First-principles data

Fe4IrRhSi2 (P-4m2) by vdW-DF-cx (remark: doubtful: it includes the strain energy of another functional's geometry) -> ΔH_f -0.4 eV per atom
Ba2Ga2O5 (Imma) by r²SCAN -> ΔH_f -2.5 eV per atom
Ag2AlGaSe4 (I-4) by PBEsol -> ΔH_f -0.5 eV per atom
HfTaCN (P3m1) by OFR2 (remark: doubtful: it includes the strain energy of another functional's geometry) -> ΔH_f -0.8 eV per atom
Ca2RuNbO6 (C2/m) by r²SCAN -> ΔH_f -2.7 eV per atom
AuScTe2 (I-42d) by PBEsol -> ΔH_f -0.5 eV per atom
AuAlSnSe4 (I-4) by MS2 -> ΔH_f -0.4 eV per atom
AgAu5Ga2Bi2 (P3m1) by PBEsol -> ΔH_f 0.0 eV per atom
NbVAu8Ag2 (P4/mmm) by r2SCAN-L (remark: doubtful: it includes the strain energy of another functional's geometry) -> ΔH_f 0.0 eV per atom
CuAl2PSe2 (I-4m2) by PBEsol -> ΔH_f -0.6 eV per atom
Rb4CuAgP2 (C2/m), C2/m configuration, 33% heteroatomic pairs by vdW-DF2 (remark: doubtful: it includes the strain energy of another functional's geometry) -> ΔH_f -0.4 eV per atom
CrNi2 (Pnma) by r²SCAN -> ΔH_f 0.2 eV per atom
BaLaPt4 (F-43m) by WC -> ΔH_f -0.9 eV per atom
La3Ni2Sn7 (Cmmm) by PBEsol -> ΔH_f -0.7 eV per atom
ZnAl2GeO6 (P4/mmm) by WC (remark: doubtful: it includes the strain energy of another functional's geometry) -> ΔH_f -1.0 eV per atom
Co5WSi4 (P4/mmm) by r2SCAN+rVV10 -> ΔH_f -0.3 eV per atom
SiSe2 (Pa-3) by rev-vdW-DF2 -> ΔH_f 0.0 eV per atom [experimental value: SiSe2 (Ibam): formation enthalpy -180 kJ/mol, or -0.61 eV/atom (298 K, thermochemical tables)]
C6H2B2Cl2O4 (P-1) by BEEF-vdW (remark: doubtful: it includes the strain energy of another functional's geometry) -> ΔH_f -0.8 eV per atom
Sr3Mg3In2Ga (P-62m) by HSE06 -> ΔH_f -0.3 eV per atom
Ta5NbSi4 (P4/m) by WC (remark: doubtful: it includes the strain energy of another functional's geometry) -> ΔH_f -0.6 eV per atom
Re2MoS6, two-dimensional crystal by PBEsol -> ΔH_f -0.5 eV per atom
LaIn2BiSe4 (P2/m) by PBEsol -> ΔH_f -0.8 eV per atom
ZnIn4P4Te (R3m) by r²SCAN -> ΔH_f -0.4 eV per atom
SrNi2Pb2 (I4/mmm) by LDA (remark: doubtful: it includes the strain energy of another functional's geometry) -> ΔH_f -0.2 eV per atom
CdZrF6 (Cmme) by r²SCAN -> ΔH_f -3.5 eV per atom
Mg2Sc2Pd3Pt9 (Cm), Cm order with 33% unlike pairs by BEEF-vdW (remark: doubtful: it includes the strain energy of another functional's geometry) -> ΔH_f -0.7 eV per atom
K2CuAuCl6 (I4/mmm) by PBEsol -> ΔH_f -1.1 eV per atom
La3MnFeSb3O14 (R-3m) by PBEsol -> ΔH_f -2.2 eV per atom
Li8Ge (I4/mmm) by PBEsol -> ΔH_f -0.1 eV per atom
LiAg2F4 (Fd-3m) by r2SCAN+D3(BJ) (remark: doubtful: it includes the strain energy of another functional's geometry) -> ΔH_f -1.7 eV per atom
Fe2PtNiSi4 (Amm2) by PBEsol -> ΔH_f -0.5 eV per atom
NbRh2Co (P4/mmm) by PET-OMat-S (machine-learned potential) -> ΔH_f -0.4 eV per atom